Computed values

According to PET-OMAD-S (machine-learned potential), Y2Zn2In [P4/mbm] has a volume of 22 A^3/atom.
At the r²SCAN level, In3Ga2SbAs4 [Cm] shows a volume of 27 A^3/atom.
At the HSE06 level, Mn₆Fe₃Co₂Ni [Cm] (ε_biax = +1% in the (001) plane) shows a volume of 10 A^3/atom.
At the PBEsol level, PbGeSeO₆ [P312] (+1.5% strain applied along the [0001] axis) shows a volume of 13 A^3/atom.
According to vdW-DF2, CH₅NO₂ [Pc] (at a pressure of 1 GPa) has a volume of 9 A^3/atom.
At the r²SCAN level, Pd₃Si₄ [C2/m] shows a volume of 16 A^3/atom.
At the SevenNet-0 (machine-learned potential) level, Ca4Mn3Zn [Pmm2] (remark: doubtful: it relaxed to a cell whose proportions differ from the given one's by over 8%) shows a volume of 27 A^3/atom.
At the PET-OMAD-S (machine-learned potential) level, Mg2BeZn2Te5 [I-4m2] shows a volume of 29 A^3/atom.
At the HISS level, BaTiSe₃ [Pm3̄m] shows a volume of 25 A^3/atom.
At the PBEsol level, GdMn₂Si₂ [I4/mmm] (ε_biax = -0.8% in the (001) plane) shows a volume of 15 A^3/atom.
According to GFN1-xTB (tight binding), Ga₂Al₃P₅ [R3m] has a volume of 22 A^3/atom.
According to rev-vdW-DF2, SrPbZn₂O₂S₂ [P3m1] has a volume of 19 A^3/atom.
At the PET-OMat-S+D3(BJ) (machine-learned potential) level, In2GeS [Pmn21] (at 3 GPa) shows a volume of 26 A^3/atom.
At the PET-OMat-S (machine-learned potential) level, CsY5S8 [C2/m] shows a volume of 28 A^3/atom.
At the r²SCAN+rVV10 level, Ti₂MnFeIr₂Al₂ [P4̄m2] (remark: doubtful) shows a volume of 14 A^3/atom.
At the MACE-MPA-0 (machine-learned potential) level, Hg3Sn3S2Te4 [P4mm] shows a volume of 30 A^3/atom.
According to WC, Tl₂MnF₄ [I4/mmm] has a volume of 17 A^3/atom.
According to HSE06, Ba₃CaAg₄Se₂Te₂F₄ [I4mm] (ε_biax = +1.6% in the (001) plane) has a volume of 23 A^3/atom.
As measured, C20H14N4 (P-1) at ambient pressure has a volume of 10.10 Å³/atom (150 K, diffraction). According to rVV10, C20H14N4 [P-1] (at 3 GPa) has a volume of 8 A^3/atom.
At the PBEsol level, FeCoB₂ [P2₁/m] (P21/m ordered phase, 60% dissimilar pairs) shows a volume of 8 A^3/atom.
At the r²SCAN level, Al₂B₂P₃Sb [P3m1] shows a volume of 18 A^3/atom.
Experimentally, SO2 (Aea2) at ambient pressure has a volume of 18.45 Å³/atom (143 K, diffraction). At the rev-vdW-DF2 level, SO₂ [Aea2] (at a pressure of 1 GPa) shows a volume of 16 A^3/atom.
According to PET-OMat-S (machine-learned potential), RuPt [Pmma] has a volume of 15 A^3/atom.
Experimentally, unstrained C18H10Cl2O2S2 (P-1) has a volume of 11.20 Å³/atom (130 K, diffraction). At the r²SCAN+D3(BJ) level, C₁₈H₁₀Cl₂O₂S₂ [P1̄] (+1.5% strain applied along the [100] axis) shows a volume of 11 A^3/atom.